Calculated properties

[DFT (LDA)] KScSn2O6 [P4/mmm] (remark: doubtful: it includes the strain energy of another functional's geometry): heat of formation = -2.12 eV/atom
[DFT-PBE] 4H-zinc(II) sulfide: calculated energy gap = 2.05 eV [expt.: band gap 3.85 eV (4H)]
[optB88-vdW] Ta3Ga2 [P4/mbm], (110)-plane biaxial strain: +2%: density of states within about 0.2 eV of the Fermi energy = 0.367 states/eV per atom
[DFT (LDA)] ScSb3Se4Te2 [R3m], +2% strain applied along the [0001] axis (remark: doubtful: the gap is so narrow that the bands may be inverted): m_e* = 0.15 m₀
[DFT-PBE] TaNb3As2P2 [Cm], +0.8% strain applied along the [100] axis: distance from niobium to the furthest atom in its first coordination sphere = 2.637 Å, average transverse strain = -0.204 %
[DFT-PBE] K2HCl [P4/mbm]: crystallographic density D_x = 1.838 g/cm3, average nearest-neighbor distance = 2.898 Å, unit-cell parameter a = 7.465 Å, cell parameter along the c axis = 3.718 Å, average nearest-neighbor distance at the 2-coordinate K site = 2.770 Å
[PBE+D3(BJ)] MgSn3Cd2O6 [P4mm], at 4.5 GPa (remark: doubtful: the gap is so narrow that the bands may be inverted): m_e* = 1.30 m₀
[MACE-MPA-0 (machine-learned potential)] Mo3Pd [Pm-3m]: lowest optical phonon frequency at Γ (imaginary shown as negative) = 129.7 cm⁻¹
[PET-OMAD-S (machine-learned potential)] ZrTi3O8 [P-4m2], -1.2% biaxial strain in the (110) plane: atomic volume = 11.9 A^3/atom
[rSCAN] rock-salt lanthanum monoarsenide [Fm-3m], +1% strain applied along the [111] axis: strain energy = 0.757 meV/atom, applied uniaxial stress (σ > 0 for tension) = 0.865 GPa
[rigid-ion Morse (force field)] magnesium metatitanate [Pm-3m]: atomic volume = 11.1 A^3/atom [expt.: MgTiO3 (R-3): volume 10.26 Å³/atom (diffraction)]
[DFT-r2SCAN] melilite-type Ba2CdGe2O7: m_e* = 0.39 m₀